Within PBEsol, triclinic Ba3CS (P-1) (compare: mixture) is found to have a volume in PBEsol of 37.60 Å³ per atom, a formation energy in PBEsol of -0.811 eV per atom and a largest moment on an atom in PBEsol of 0.00 μB.

orthorhombic Na2BeO2 (Ibam) (compare: mixture) was studied in PBEsol, where its volume in PBEsol equals 10.25 Å³ per atom and its formation energy in PBEsol equals -1.919 eV per atom. Experimentally, Na2BeO2 (P21) has a volume of 11.89 Å³/atom (diffraction).

Within PBEsol, orthorhombic CoTe2 (Pnnm) (compare: elements) is found to have a volume in PBEsol of 20.95 Å³ per atom, a formation energy in PBEsol of -0.230 eV per atom and a largest moment on an atom in PBEsol of 0.19 μB. Measurements on it find a volume of 21.60 Å³/atom (diffraction) and a formation enthalpy of -19.5 kcal/mol (measured at 603-723 K, corrected to 298 K with estimated heat capacity change, emf cell).

Within PBEsol, tetragonal ScNi4Be8 (I4/mmm) (compare: mixture) is found to have a volume in PBEsol of 9.44 Å³ per atom and a formation energy in PBEsol of -0.353 eV per atom.